ordered Cd0.8Hg0.2O in C2/m
functional: DFT (r2SCAN)
length of lattice vector a: 11.17 Å
cell length b: 3.362 Å
unit cell dimension c: 8.248 Å
crystallographic density D_x: 9.017 g/cm³
mean NN distance: 2.355 Å
β (conventional cell): 119.7 degrees

Xe in P6_3/mmc, -3.6% isotropic strain within the (0001) plane
functional: HSE06+D3
length of lattice vector a: 4.509 Å
unit cell dimension c: 7.746 Å
crystallographic density D_x: 3.197 g/cm³
mean NN distance: 4.509 Å
minimum distance from Xe to its nearest neighbors: 4.509 Å
largest Xe–ligand distance in the first coordination shell: 4.667 Å
experiment: Xe (P63/mmc): a = 4.34 Å (film, 26 K); unstrained Xe (fcc, Fm-3m): density 3.78 g/cm³